First-principles data

Compound, Symmetry, System, Theory, Volume per atom [A^3/atom], expt.
Cs2YbCl4, I4/mmm, -, r2SCAN, 35.8, -
RhAl (rhodium aluminide), "P2/m, monoclinic", -, r2SCAN, 13.8, -
Ir4As4Se3S, R3, -, PBEsol, 17.1, -
calcium metagermanate perovskite, "Pnma, orthorhombic", [001] axis strained uniaxially by +1%, rigid-ion Morse (force field), 10.5, unstrained CaGeO3 (Pnma): volume = 10.32 Å³/atom (diffraction)
HgZn₂SeTe₂, "Imm2, orthorhombic", [010] axis strained uniaxially by +0.5%, HISS, 28.5, -
Ca₃Cd₂Sb₄, "C2/m, monoclinic", -, GAM, 29.4, -
WTa₃, "Immm, orthorhombic", -, r2SCAN, 17.4, -
Be₂SeTe, "I4̄2d, tetragonal", -, MACE-MPA-0+D3(BJ) (machine-learned potential), 19.5, -
ZrTiZn, "I4mm, tetragonal", -, PET-OMat-S (machine-learned potential), 18.4, -
AlAg₂, "I4/mmm, tetragonal", -, PBEsol, 16.0, -
SrO₂ (strontium peroxide), "Immm, orthorhombic", under an applied pressure of 10 GPa, r2SCAN, 13.9, SrO2 (I4/mmm) at ambient pressure: volume = 13.76 Å³/atom (diffraction)
Ba₂CuAgCd₂S₅, "Cm, monoclinic", "biaxial ε∥ = +0.75%, (001) plane", r2SCANh+SOC, 24.0, -